Calculated properties

Q: What does HSE06 give for CoNb2O6 (space group No. 60) (on the r2SCAN+U structure) (remark: on the structure from r²SCAN+U)?
A: The ion-clamped dielectric constant is 4.93.

Task: estimate the HSE06+D3 result for SrSn2Se4 (space group No. 43) (remark: it relaxed far from the starting structure).
Answer: calculated E_g^dir 1.86 eV

Q: What does B3LYP, Reuss's bound, as under hydrostatic pressure give for CuSe3Br (space group No. 53)?
A: The bulk modulus is 12 GPa.

Q: What does vdW-DF3-opt2 give for CsOH (space group No. 36)?
A: The formation energy from the elements is -1.42 eV atom⁻¹.
Measurements on CsOH (Cmcm) find a formation enthalpy of -416.2 kJ/mol (298.15 K).

Task: estimate the vdW-DF2 result for YSi2 (space group P6/mmm).
Answer: lattice parameter a 4.191 Å and c-axis length 4.061 Å
As measured, it has a = 3.85, c = 4.14 Å (diffraction).

Task: estimate the r2SCAN+rVV10 with independent particles and HSE06's gap result for 1T-ZrS2 (space group P-3m1) (on the r2SCAN+rVV10 structure).
Answer: ion-clamped dielectric constant 8.09
In the lab, ZrS2 (P-3m1) shows an electronic permittivity of 9.23 (in the basal plane, infrared reflectivity).

Task: estimate the r2SCANh result for β-K3AlF6 (space group No. 87).
Answer: lattice parameter a 13.239 Å and c-axis length 8.555 Å

Task: estimate the B3LYP result for K3Cr2P3S12 (space group No. 14) (remark: it relaxed far from the starting structure).
Answer: average volume per atom 30.5 Å^3/atom
Experiment gives K3Cr2P3S12 (P21/c) a volume of 25.68 Å³/atom (diffraction).

Task: estimate the vdW-DF-cx result for Cr5B3 (space group No. 140).
Answer: formation energy from the elements -0.45 eV atom⁻¹
Experimentally, it has a formation enthalpy of -248.9 kJ/mol (tetragonal, 298 K).

Task: estimate the HSE06+D3 result for OsGe2 (space group C2/m).
Answer: formation energy from the elements -0.24 eV atom⁻¹

Q: What does G₀W₀@r2SCAN give for claudetite (As2O3) (on the r2SCAN+rVV10 structure)?
A: The calculated E_g^dir is 6.17 eV.
In the lab, it shows a band gap of 4.0 eV (monoclinic).

Task: estimate the PBE+U result for LuMnO3 (space group No. 185).
Answer: formation energy from the elements -2.93 eV atom⁻¹

Task: estimate the r2SCANh result for chalcopyrite ZnSnP2 (space group I-42d) (remark: of the electrons alone, at long wavelengths).
Answer: optical refractive index 3.12 and double refraction 0.00840

Task: estimate the B3LYP result for B1 LiBr.
Answer: average volume per atom 21.6 Å^3/atom
In experiments on it, the volume is 20.81 Å³/atom (diffraction).

Task: estimate the PBE+D3 result for tetragonal KN3.
Answer: formation energy from the elements -0.21 eV atom⁻¹
In experiments on KN3 (I4/mcm), the formation enthalpy is -1.4 kJ/mol (298 K).

Q: What does SCAN give for Mn2O3 (space group Pbca)?
A: The formation energy from the elements is -2.09 eV atom⁻¹.
Experiment gives Mn2O3 (Pbca) a formation enthalpy of -1.99 eV/atom (orthorhombic).